| Formula | Theory | E_form [eV per atom] | expt. |
|---|---|---|---|
| zircon-type lutetium phosphate | MACE-MPA-0+D3(BJ) (machine-learned potential) | -3.31 | formation enthalpy -1956 kJ/mol, or -3.378 eV/atom (powder, 298.15 K, oxide-melt solution calorimetry) |